Simulation summary

1. NiCuAl$_{4}$ (P4/mmm): DFT (PBE) (remark: doubtful: the k-mesh, or the interpolation on it, may be too coarse) D(E) averaged from about 0.2 eV below to about 0.2 eV above E$_{F}$ 0.339 states/eV per atom
2. TaGa3 (I4/mmm), +2% biaxial strain in the (001) plane, other dimensions held: PET-OMAD-S (machine-learned potential) (remark: without LO-TO splitting) highest phonon wavenumber at q = 0 (without LO–TO splitting) 193 cm-1
3. rock-salt InSe (Fm-3m): PBE+D3 ΔH$_{f}$ -0.5 eV atom⁻¹ [expt.: InSe (rhombohedral, R3m): formation enthalpy -118 kJ/mol (298 K)]
4. Fe$_{5}$Co$_{2}$Pd$_{2}$Ni (Amm2), uniaxial strain ∥ [100]: -1%: DFT (PBEsol) D(E) averaged from about 0.2 eV below to about 0.2 eV above E$_{F}$ 0.840 states/eV per atom, electron spin polarization in an energy window around E$_{F}$ -61.92 %, largest on-site spin moment 2.772 μ_B, total energy per atom referenced to zero strain 0.695 meV atom⁻¹, uniaxial stress σ (positive in tension) -1.819 GPa
5. Al$_{4}$AsSb$_{3}$ (R3m): DFT (PBEsol) density ρ 4.107 g/cm3, mean distance to the closest neighbouring atom 2.589 Å, length of lattice vector a 4.280 Å, Al-site bond length averaged over the 4 nearest neighbours 2.622 Å
6. PtNi$_{3}$Si$_{4}$ (Pm): DFT (PBE) density ρ 7.697 g/cm3, mean distance to the closest neighbouring atom 2.321 Å, length of lattice vector a 5.254 Å, length of lattice vector b 3.451 Å, c 5.753 Å, lattice angle β of the conventional cell 90.23 degrees
7. InGaPAs (P3m1): GFN1-xTB (tight binding) cell volume per atom 24 A^3/atom
8. YAlO$_{3}$ (R$\bar{3}$c), +0.5% (0001) biaxial strain: DFT (PBEsol) cell volume per atom 10 A^3/atom [expt.: unstrained YAlO3 (P63/mmc): volume 12.34 Å³/atom (diffraction)]
9. InAlPAs (R3m), under biaxial strain of +3% in the (0001) plane, other dimensions fixed: HSE06@PBE calculated direct gap E$_{g}$,dir 1.269 eV
10. Nb$_{2}$TiN$_{3}$ (I4/mmm): DFT (PBEsol) second-order elastic constant C$_{33}$ 725.9 GPa, second-order elastic constant C$_{44}$ 112.6 GPa, direction-averaged ω$_{p}$ 8.959 eV, intraband plasma frequency ω$_{p}$ (E ∥ ab) 9.543 eV, intraband plasma frequency ω$_{p}$ (E ∥ c) 7.659 eV, orientation-averaged ρλ product 5.169 10⁻¹⁶ Ω m²
11. YInAlN$_{3}$ (P3m1): optB88-vdW (remark: without LO-TO splitting) highest phonon wavenumber at q = 0 (without LO–TO splitting) 609 cm-1
12. Ba$_{2}$ZrPbO$_{6}$ (Fm$\bar{3}$m), -3% (001) biaxial strain: GW (G₀W₀@PBEsol) calculated direct gap E$_{g}$,dir 3.518 eV
13. MnSe$_{2}$ (Fd$\bar{3}$m): DFT (PBE) cell volume per atom 22 A^3/atom [expt.: MnSe2 (Pa-3): volume 22.02 Å³/atom (diffraction)]
14. RbMnSb (P4/nmm), -1.5% biaxial strain in the (001) plane: DFT (PBEsol) (remark: doubtful) hole effective mass (harmonic mean over directions) 0.658 m0
15. CsNaSnF$_{6}$ (P3m1): DFT (PBEsol) cell volume per atom 18 A^3/atom [expt.: CsNaSnF6 (Pbcn): volume 17.40 Å³/atom (diffraction)]
16. Cr$_{2}$FeCoO$_{6}$ (R3), +0.5% (11$\bar{2}$0) biaxial strain: DFT (PBEsol) magnetic moment 1.1 μB/atom